Computed values

At the MACE-MPA-0+D3(BJ) (machine-learned potential) level, ScCu2InO4 (P-3m1, #164) (uniaxially strained by +2% along [1-100], zero transverse strain) shows an energy relative to the unstrained cell of 3.063 meV/atom and a uniaxial stress, positive in tension of 3.561 GPa. According to r2SCAN+rVV10, PbSnSbBi (R3m, #160) (under 1 GPa pressure) has a density of states within about 0.2 eV of the Fermi level of 0.507 states/eV per atom and a mean Fermi velocity of 7.423 10⁵ m/s. According to GGA-PBEsol, SiGe (R-3m, #166) (ε_[11-20] = +1%, uniaxial) has an energy relative to the unstrained cell of 0.942 meV/atom and a uniaxial stress, positive in tension of 1.388 GPa. According to GGA-PBE, TiRe3S4Te4 (R3m) has a density of states within about 0.4 eV of the Fermi level of 0.479 states/eV per atom. According to HSE, TaVO5 (Pmm2, #25) (lattice parameters set to TaNbO5 values) has a calculated smallest direct gap of 2.205 eV. At the LDA level, LiFeNbO4 (Imma) (-2.4% uniaxial strain along [100]) shows a volume of 10.6 Å³ per atom. At the GGA-PBE level, WTi3CN3 (P3m1, #156) (ε_[11-20] = +1%, uniaxial) shows a mean transverse strain of -0.191 %. At the r²SCAN level, GeSi3O8 (C2/m) shows a mean electron effective mass of 0.45 electron masses. At the r²SCAN level, L12 NbRu3 shows a density of states within about 0.2 eV of the Fermi level of 1.059 states/eV per atom, a mean Fermi velocity of 5.127 10⁵ m/s, a shear modulus (Hill average) of 134.3 GPa, a Young's modulus (Hill average) of 348.2 GPa, an elastic constant C11 of 402.1 GPa and an elastic constant C12 of 226.7 GPa. According to MACE-MPA-0 (machine-learned potential), Cu2InGaO4 (P-3m1) (-1.2% biaxial strain in the (0001) plane) has a lowest optical phonon at the zone centre (negative if imaginary) of 44.53 cm⁻¹. According to r²SCAN, YSc4N5 (Immm, #71) ((001) biaxial strain, ε = +1.6%) has a longest distance from Sc to its first shell of neighbours of 2.341 Å and a strain normal to the (001) plane of -0.694 %. At the PET-OMAD-S (machine-learned potential) level, tantalum disilicide (TaSi2) (P6/mmm, #191) shows a shear modulus (Hill average) of 45.46 GPa, a Young's modulus (Hill average) of 125.3 GPa, an energy relative to the P6422 structure of 522.4 meV/atom and a Poisson's ratio (Hill average) of 0.378. Measurements on TaSi2 (P6222) find a Poisson's ratio of 0.19 (295 K, resonant ultrasound). Measurements on TaSi2 (P6422) find a shear modulus of 151 GPa (295 K, resonant ultrasound spectroscopy) and a Young's modulus of 359 GPa (295 K, resonant ultrasound spectroscopy). According to GFN1-xTB (tight binding), Sn2SiGe3 (P3m1) (+2% biaxial strain in the (0001) plane) has an energy relative to the unstrained cell of 7.045 meV/atom and a mean in-plane stress, positive in tension of 2.107 GPa. At the HSE06@PBE level, potassium bromide (KBr) (Fm-3m, #225) (lattice parameters set to KCl values) shows a calculated band gap of 6.03 eV. In the lab, unstrained KBr (phase not stated) shows a band gap of 7.4 eV (from Wannier series limit, n=1 and 2 lines, optical exciton series). According to HSE, Cd2STe (P3m1, #156) (ε_[11-20] = -1%, uniaxial) (remark: doubtful: the step to a band edge, which was taken from another method's bands, may not hold here) has a calculated band gap of 0.76 eV. According to GGA-PBEsol, zirconium(IV) oxide (ZrO2) (Pbcn, #60) ([100]–[001] shear strain: +6.75%) has a hole mass (harmonic mean over directions) of 2.916 m_e, an energy relative to the unstrained cell of 19.62 meV/atom and a shear stress of 7.314 GPa. According to GGA-PBE, Cr6RuIrN2 (P4/mmm) (+3% biaxial strain in the (001) plane, other dimensions held) has a calculated band gap of 0.00 eV. At the HSE06@PBE level, Ga2AlAs3 (Imm2, #44) shows a calculated band gap of 1.75 eV. According to PW91, In6P3As2Sb (P3m1, #156) has a formation energy of -0.21 eV per atom. At the WC level, a 2D form of HfTaSe4 (-1% in-plane biaxial strain) shows a work function of 5.03 eV. At the GGA-PBEsol level, Lu2Si2O7 (Fd-3m) (-1% uniaxial strain along [110]) shows an energy relative to the unstrained cell of 1.235 meV/atom and a uniaxial stress, positive in tension of -3.661 GPa. According to GGA-PBEsol, Cu3TaTe3Se (R3m, #160) ((10-10) biaxial strain, ε = -2.4%) (remark: doubtful) has a shortest distance from Cu to its first shell of neighbours of 2.409 Å and a strain normal to the (10-10) plane of 1.518 %. At the HSE06@PBE level, CaSrZr2O6 (P4/mmm, #123) shows a calculated smallest direct gap of 5.588 eV. At the SCAN level, LaYAu2Bi4 (P4mm) shows a calculated band gap of 0.00 eV.